First-principles data

| Formula | Space group | System | experiment | Method | Remark | Result |
|---|---|---|---|---|---|---|
| Hf2Ba3O7 | #139 | - | - | HSE06 | - | calculated least direct gap 5.29 eV; calculated band gap with spin-orbit coupling 5.17 eV |
| Fe2Ca3Si4O14 | #14 | - | - | r2SCAN+U | - | free energy of adsorbed OH 0.78 eV |
| ordered Sr0.75Ca0.25S | #65 | (201) facet | - | r²SCAN | - | ionization potential 4.80 eV |
| WMnMg2O6 | #146 | - | - | r²SCAN | - | volume 10.8 Å³ per atom |
| ordered ZnGe0.5Si0.5N2 | #4 | - | - | G0W0 with the Wannier-Mott model (from r2SCAN) | with the binding by the Wannier-Mott model | calculated optical gap by G0W0 and the Bethe-Salpeter equation 4.35 eV; energy of the lowest direct exciton by G0W0 and the Bethe-Salpeter equation 4.35 eV |
| Mn2P5O16 | #13 | - | - | a learned potential, on slabs that it relaxed and DFT didn't | - | mean surface energy of the equilibrium shape, from slabs that a learned potential relaxed and DFT didn't 0.72 J/m²; share of the equilibrium shape on its main form of face, from slabs that a learned potential relaxed and DFT didn't 37 %; flatness of the equilibrium shape, from slabs that a learned potential relaxed and DFT didn't 1.09; elongation of the equilibrium shape, from slabs that a learned potential relaxed and DFT didn't 1.14; sphericity of the equilibrium shape, from slabs that a learned potential relaxed and DFT didn't 0.89 |
| Mn3Mo3B4 | #38 | (131) facet | - | r²SCAN | - | surface energy 3.02 J/m² |
| GaNbTiC | #164 | - | - | r²SCAN | - | share of the equilibrium shape on {0001} 11.2 % |
| wurtzite GaN | P63mc | start: r²SCAN | band gap 3.5 eV (wurtzite, 300 K) | G0W0 from r2SCAN | - | least direct gap by G0W0 from r2SCAN 3.50 eV; excess of the least direct gap over the band gap by G0W0 from r2SCAN 0.00 eV |
| Be15SnGe16P32 | P-4 | - | - | HSE06 | - | formation energy -0.29 eV per atom |
| GaCd2CuTe4 | #121 | - | - | r²SCAN | - | density 5.80 g/cm³; energy above competing phases 25 meV/atom; cohesive energy 2.68 eV/atom |
| Cd15RaO16 | #229 | - | - | HSE06 | - | formation energy -1.07 eV per atom |
| PdCs3Br5 | #127 | (111) facet | - | r2SCAN+rVV10 | - | surface energy 0.25 J/m² |
| Y2GeAs | #63 | (010) facet | - | r²SCAN | - | surface energy 0.85 J/m² |
| dhcp La | P63/mmc | (20-21) surface | La (P63/mmc): work function 3.4 eV (polycrystal, preferred literature value) | r2SCAN+rVV10 | - | work function 3.14 eV |
| chalcopyrite silver thioaluminate | - | - | volume 20.80 Å³/atom (diffraction) | r2SCAN+rVV10 | - | volume 21.0 Å³ per atom |
| RuMgGe | #62 | (100) facet | - | r2SCAN+rVV10 | - | surface energy 1.65 J/m² |
| Y4CoGa12 | Im-3m | interstitial Cl | - | r²SCAN | with the framework broken | binding energy of one added Cl atom -1.03 eV |
| Tl2SeS | Fmmm | (011) surface | - | r2SCAN+rVV10 | - | surface energy 0.34 J/m² |
| Ag2BaGe2 | #139 | - | - | r²SCAN | - | shear modulus 35 GPa; Young's modulus 88 GPa |
| epsilon-diindium trisulfide | - | - | - | r²SCAN | - | net magnetic moment 0.00 μB per atom |
| ZB indium monophosphide | - | wavelength: 1550 | - | HSE06 with independent particles, at 1550 nm | - | refractive index at 1550 nm, if that lies below the direct gap, on HSE06's bands 2.94; birefringence at 1550 nm, if that lies below the direct gap, on HSE06's bands 0.000 |
| Dy3Ag3Bi4 | I-43d | - | - | r²SCAN | - | density 10.60 g/cm³; energy above competing phases 126 meV/atom |
| HgO | I4/mmm | (211) surface | - | r²SCAN | perhaps lowered by a distortion | surface energy 0.41 J/m² |
| ordered BaSr0.875Ca0.125BiInO6 | #1 | (2-10) facet | - | r²SCAN | may be polar | surface energy 1.19 J/m² |
| hP12-tungsten diboride | - | (10-12) facet | - | the study of adsorption in HSE06+D4 (starting from r2SCAN's structures) | - | adsorption energy of O by HSE06+D4 -1.52 eV |
| FeCuBi2O6 | #14 | - | - | r2SCAN+U | - | largest atomic moment 3.82 μB; magnetisation 0.30 T; lead of parallel spins over the best other order 96 meV per magnetic atom |
| 3C-carborundum | #216 | Fe_{Si} center | - | r2SCAN, against HSE06's band edges | - | defect's donor level, below the conduction-band bottom 1.22 eV; defect's acceptor level, above the valence-band top 1.55 eV; peak of the defect's emission 0.98 eV |
| M-yttrium orthotantalate | #15 | - | - | HSE06, of the electrons alone, at long wavelengths | - | refractive index 2.018; birefringence 0.116 |
| Mg28CdZn2SnO32 | I4/mmm | - | - | r2SCANh | - | formation energy -2.71 eV per atom |
| HgBaGeTe4 | #40 | - | - | derived from HSE06, and from the study of doping limits (r2SCAN+rVV10, against HSE06's band edges) | - | span between the two doping limits 1.03 eV |
| In3RhSc4 | #229 | - | - | r²SCAN | - | density 6.28 g/cm³; energy above competing phases 97 meV/atom; cohesive energy 4.19 eV/atom; states at Fermi level 0.24 per eV per atom |